Computed values

* monoclinic GaCaLiN₂ (P2₁/c): HSE06 hybrid DFT calculated minimum direct band gap 3.50 eV, calculated fundamental gap including spin–orbit effects 3.49 eV
* cubic SnOs (P2₁3): HSE06 hybrid DFT calculated minimum direct band gap 0.67 eV, calculated fundamental gap including spin–orbit effects 0.26 eV
* rhombohedral Ti₂LaNaO₆ (R3): HSE06 hybrid DFT calculated minimum direct band gap 4.00 eV, calculated fundamental gap including spin–orbit effects 3.89 eV, crystallographic density D_x 5.12 g/cm3, energy above the lowest-energy combination of other phases 26 meV/atom
* Bi6O8S (C2/m): HSE06 hybrid DFT calculated minimum direct band gap 2.24 eV, calculated fundamental gap including spin–orbit effects 1.64 eV, crystallographic density D_x 7.87 g/cm3, energy above the lowest-energy combination of other phases 92 meV/atom
* orthorhombic Be₂CdSe₃ (Fdd2): HSE06 hybrid DFT calculated minimum direct band gap 3.34 eV, calculated fundamental gap including spin–orbit effects 3.23 eV
* triclinic Li₁₀SiP₂S₁₂ (P1): HSE06 hybrid DFT calculated minimum direct band gap 3.86 eV, crystallographic density D_x 1.85 g/cm3, energy above the lowest-energy combination of other phases 34 meV/atom
* monoclinic Al₄BaSe₇ (Pc): HSE06 hybrid DFT calculated minimum direct band gap 3.34 eV
* monoclinic ScSr₂SbO₆: HSE06 hybrid DFT calculated minimum direct band gap 5.71 eV
* triclinic K₂MgMoO₁₀As₂ (P1): HSE06 hybrid DFT calculated minimum direct band gap 3.94 eV
* trigonal HgSbP (P3m1): HSE06 hybrid DFT calculated minimum direct band gap 1.57 eV
* monoclinic Zn₂CdS₃ (Cc): HSE06 hybrid DFT calculated minimum direct band gap 2.82 eV, calculated fundamental gap including spin–orbit effects 2.80 eV
* monoclinic Ta₄HfBa₃O₁₅ (Pc): HSE06 hybrid DFT calculated minimum direct band gap 4.15 eV
* Sm3AuO6 (P-1): HSE06 hybrid DFT (remark: 4f levels left out) calculated minimum direct band gap 3.49 eV, calculated fundamental gap including spin–orbit effects 3.45 eV
* tetragonal In₂GeTe (I-42d): HSE06+D3 calculated minimum direct band gap 0.65 eV, calculated fundamental gap including spin–orbit effects 0.47 eV, crystallographic density D_x 5.71 g/cm3, energy above the lowest-energy combination of other phases 47 meV/atom
* wolframite-type MgMoO4 (P2/c): HSE06 hybrid DFT calculated minimum direct band gap 3.95 eV [experiment: MgMoO4 (C2/m): band gap = 4.97 eV (single crystal, optical absorption edge)]
* tetragonal BiOBr (P4/nmm): HSE06 hybrid DFT calculated minimum direct band gap 3.42 eV, calculated fundamental gap including spin–orbit effects 2.77 eV [experiment: smallest direct gap = 3.0 eV (293 K, optical absorption), band gap = 2.8 eV (matlockite (PbFCl type), approximate)]